Simulation summary

When a neutral O vacancy defect (Vac_O) (site 1 of 4) in BaThP₂O₈ (C2/c) (48-atom simulation cell, with respect to the elemental phases) is calculated with r²SCAN+D4, the defect formation energy is 5.01 eV.
Experiment gives Cd0.5Zn0.5S0.5Se0.5 (wurtzite, P63mc) a band gap of 2.45 eV (film, 300 K, optical transmission). We ran HSE on CdZnSSe (Pm) and found that its theoretical widest gap near the Fermi level is 1.852 eV and its theoretical gap between filled and empty levels is 1.852 eV.
When Si₄CSn₃ (Cm) is calculated with HISS, the volume is 20.3 Å³ per atom.
When Mg3Rh3Bi (R-3m) is calculated with HSE, the density of states within about 0.4 eV of the Fermi level is 0.360 states/eV per atom.